Calculated properties

1. Ba2BiHfO6 (P-1, no. 2): DFT (r2SCAN) density of states within about 0.2 eV of the Fermi level 0.237 states/eV per atom
2. C3HClO3 (P2_1/c, no. 14): PBEsol+D3 mean electron mass 4.08 electron masses
3. Al2Au3PdZr2 (P3m1, no. 156): MACE-MPA-0 (machine-learned potential) energy of formation -0.6 eV per atom
4. Cr8TaZr3 (R3m, no. 160): SevenNet-0 (machine-learned potential) lowest optical phonon at the zone centre (negative if imaginary) 78.97 cm⁻¹
5. Mo7Co (R-3m): DFT (r2SCAN) (remark: not the ground state) energy of formation 0.1 eV per atom
6. Se8SnW3 (P-6m2, no. 187): GFN1-xTB (tight binding) (remark: doubtful: it relaxed to a cell whose proportions differ from the given one's by over 8%) volume 19 Å³ per atom
7. PdSe2 (Pa-3), at 2 GPa: MACE-MPA-0 (machine-learned potential) volume 20 Å³ per atom [lab value: PdSe2 (Pbca) at ambient pressure: volume = 21.20 Å³/atom (diffraction)]
8. Bi2CdRb2Sr (P-4m2, no. 115): WC volume 39 Å³ per atom
9. B2Ga3P2Sb3 (I-4m2, no. 119): DFT (PBEsol) volume 21 Å³ per atom
10. Co10MoTa (R-3, no. 148): DFT (r2SCAN) (remark: doubtful: it includes the strain energy of another functional's geometry) energy of formation 0.1 eV per atom
11. GeMn (P6/mmm, no. 191), ISPIN = 1: HSE12s volume 15 Å³ per atom
12. Fe3InPt4 (Pmmm, no. 47): DFT (LDA) energy of formation -0.2 eV per atom
13. ZrSeTe (Cm): r2SCAN+D3(BJ) energy of formation -1.3 eV per atom
14. ScSiTe3 (P-31m, no. 162): HSE06+D3 volume 31 Å³ per atom
15. ZnSc2GeN4 (I-42m), on the lattice of ZnGa2GeN4: DFT (PBEsol) elastic constant C33 285.5 GPa, elastic constant C44 21.55 GPa, Poisson's ratio (Hill average) 0.450
16. CoNb2Sb (P2_1/m, no. 11): DFT (PBEsol) (remark: without LO-TO splitting) top optical phonon 255 cm⁻¹
17. MgZnS2 (P-4m2): hybrid DFT (HSE06) calculated band gap 3.8 eV
18. BaO6SrTi2 (P4/mmm, no. 123), +0.8% (001) biaxial strain: DFT (r2SCAN) strain normal to the (001) plane -0.519 %
19. Ni7W (P-6m2, no. 187), +1.5% [1-100] uniaxial strain: SOGGA11 volume 12 Å³ per atom
20. CaFeP2Rh (C2, no. 5): HSEsol calculated band gap 0.0 eV
21. Na3O4P (I-42m, no. 121): DFT (r2SCAN) calculated band gap 4.6 eV
22. CoP2W (P6_3/mmc, no. 194): DFT (r2SCAN) lattice constant a 3.291 Å, lattice constant c 11.15 Å, density 9.680 g/cm³, mean distance to the nearest neighbour 2.307 Å
23. TaTi3C2Si2 (Pmm2), at 6 GPa: DFT (r2SCAN) lattice constant a 2.990 Å, lattice constant b 5.650 Å, lattice constant c 6.334 Å, density 6.282 g/cm³, mean distance to the nearest neighbour 2.264 Å, shortest distance from Si to its first shell of neighbours 2.606 Å
24. Cu3MnSe2Te2 (Cmm2, no. 35): DFT (PBEsol) energy of formation -0.2 eV per atom